copper indium ditelluride (space group I-42d, tetragonal) by PBE0 → bulk modulus 47 GPa; vs measured: bulk modulus 45.4 GPa
orthorhombic germanium(II) sulfide (space group Pnma, orthorhombic) by DFT-PBE → V/N 22.1 A^3/atom; vs measured: volume 20.54 Å³/atom (diffraction)
YbFe2O4 (space group R-3m, rhombohedral) by DFT-PBEsol → formation energy from the elements -1.87 eV/atom
Cr2GaC (space group P63/mmc) by vdW-DF2 → formation energy from the elements 0.04 eV/atom
tetragonal bismuth(III) oxyiodide by r2SCANh → formation energy from the elements -1.02 eV/atom
Ca4Al6WO16 (space group I-43m, cubic) by DFT-PBEsol → bulk modulus 85 GPa; vs measured: Ca4Al6WO16 (sodalite type): bulk modulus 59 GPa
AlB2-type chromium diboride (space group P6/mmm, hexagonal) by SCAN → bulk modulus 233 GPa; vs measured: bulk modulus 230 GPa (powder, high-pressure X-ray diffraction)
hexagonal indium mononitride by DFT-HSE06 → calculated bandgap 0.72 eV; vs measured: band gap 0.7 eV (approximate)
zircon-type neodymium orthovanadate by DFT-PBE (remark: without LO-TO splitting) → highest-frequency Γ mode without LO–TO splitting 862 cm^-1; vs measured: highest zone-centre phonon 871 cm⁻¹ (zircon, single crystal, 298 K, A1g, highest Raman-active mode)
tetragonal palladium monosulfide by PBE+D3 → V/N 17.1 A^3/atom; vs measured: volume 17.08 Å³/atom (diffraction)
stannite CZGeSe by HSE06+D3 → formation energy from the elements -0.44 eV/atom
KAl3(SO4)2(OH)6 (space group R-3m, rhombohedral) by revPBE+D3 → formation energy from the elements -1.80 eV/atom; vs measured: formation enthalpy -5169.8 kJ/mol (alunite, 298 K, synthetic, almost stoichiometric)
indium orthovanadate (space group Cmcm, orthorhombic) by MS2 → lattice parameter a 5.741 Å, unit cell dimension b 8.545 Å, unit-cell parameter c 6.641 Å; vs measured: a = 5.765, b = 8.542, c = 6.592 Å (on the paper's own axes)
YAg2 (space group I4/mmm, tetragonal) by vdW-DF-cx → V/N 20.6 A^3/atom
wurtzite AlN (space group P63mc) by AM05 → G_iso 120 GPa, Young's modulus (isotropic average) 300 GPa, effective isotropic Poisson ratio 0.251, C11 380 GPa, C12 135 GPa, C13 107 GPa; vs measured: shear modulus 130 GPa (polycrystal, ultrasonic), Young's modulus 320 GPa (ceramic, hot isostatically pressed), Poisson's ratio 0.24 (ceramic, substrate material), C11 410 GPa, C12 149 GPa (wurtzite, 298 K), C13 100 GPa
boron nitride (space group F-43m, cubic) by rVV10 → zone-centre transverse optical phonon frequency 1001 cm^-1; vs measured: zone-centre TO phonon 1054.7 cm⁻¹ (cubic, zero-pressure intercept of linear pressure fit, Raman spectroscopy)